SrCaPb2Te4 [P2/m], neutral Cu at an interstitial site (Cu_i), 32-atom cell by DFT-HSE06 => computed largest gap near EF 1.859 eV, computed HOMO-LUMO gap 0.000 eV
Hf2Pt2S3Se5 [P3m1], Zr substituting for Hf (site 2 of 2), 1 in 8 by HSE06+D3(BJ) => computed largest gap near EF 0.234 eV, computed HOMO-LUMO gap 0.234 eV
ilmenite-type CuVO3 [R-3], substitutional Sr on the vanadium site (Sr_V), 1 in 8 by DFT-HSE06 (remark: doubtful) => computed largest gap near EF 0.867 eV
Ga2GeO5 [Pnnm] by PBE0 => computed largest gap near EF 5.243 eV, computed HOMO-LUMO gap 5.243 eV
Li2ZnSnSe4 [Pc], Na substituting for Li (site 1 of 2), 1 in 8 by vdW-DF => computed largest gap near EF 1.772 eV, computed HOMO-LUMO gap 1.772 eV [experimental value: undoped Li2ZnSnSe4 (monoclinic, Pc): band gap = 1.87 eV]
Cd3Hg2Te5 [Cm], neutral Cd-on-Hg antisite, 30-atom cell by DFT-HSE06 => computed largest gap near EF 0.892 eV, computed HOMO-LUMO gap 0.892 eV
beta-magnesium molybdate, substitutional Ag on the Mo site (Ag_Mo) (site 1 of 2), 1 in 4 by DD-RSH-CAM => computed largest gap near EF 4.296 eV, computed HOMO-LUMO gap 4.296 eV, net μ_spin per cell 3 μ_B, largest local spin magnetic moment μ_spin 0.858 μ_B [experimental value: MgMoO4 (C2/m): optical gap = 4.97 eV (the energy at which the edge's Urbach tails converge, from 100 to 500 K, by optical absorption, on a single crystal)]
FrRb4H5 [Immm] by DD-RSH-CAM => computed largest gap near EF 5.345 eV, computed HOMO-LUMO gap 5.345 eV
Cu2Al2STe3 [C2], Cl substituting for S, 1 in 4 by HLE16 => computed largest gap near EF 1.415 eV, computed HOMO-LUMO gap 0.205 eV
SnGe2Si2 [Imm2] by r2SCANh => computed largest gap near EF 0.648 eV, computed HOMO-LUMO gap 0.648 eV
MgPb3SnS5 [Cm] by optB86b-vdW => computed largest gap near EF 0.460 eV, computed HOMO-LUMO gap 0.460 eV
Sc2C3N6 [C2/m] by DD-r2SCANH => computed largest gap near EF 3.379 eV, computed HOMO-LUMO gap 3.379 eV
K2PdF6 (potassium hexafluoropalladate(IV)) [P-3m1], neutral interstitial Pd (Pd_i), 27-atom cell by HISS (remark: doubtful) => computed largest gap near EF 2.442 eV
tetragonal perovskite SnTiO3 [P4mm] by DD-r2SCANH => computed largest gap near EF 2.574 eV, computed HOMO-LUMO gap 2.574 eV [experimental value: SnTiO3 (R-3): band gap = 1.82 eV (powder, diffuse reflectance)]
RbKAlF5 [Pmmm] by DD-PBE0 => computed largest gap near EF 12.68 eV, computed HOMO-LUMO gap 12.68 eV
RbZn2BO3Br2 [R32] by DFT-PBEsol => computed largest gap near EF 3.741 eV, computed HOMO-LUMO gap 3.741 eV [experimental value: optical gap = 5.79 eV (UV absorption edge)]